DFT results

Compound & Space group & expt. & Functional & Mean atomic volume [Å3/atom] \\
\hline
Tl3Mg2CdF9 & P-3m1 & - & r2SCAN & 15 \\
WMoTe4 & Cmm2 & - & r²SCAN+rVV10 & 26 \\
LaAg4Ga & F-43m & - & r2SCAN & 21 \\
LiNH2SO3 & Pca21 & volume = 10.58 Å³/atom (diffraction) & r2SCAN & 11 \\
Ca6PtSb2 & P-62m & - & r²SCAN+rVV10 & 29 \\
MoRh3Pt12 & P4/mmm & - & r2SCAN & 15 \\
SrCa2SbO6 & P1 & - & r2SCAN & 15 \\
BaCuHg2F8 & P-1 & - & r2SCAN & 15 \\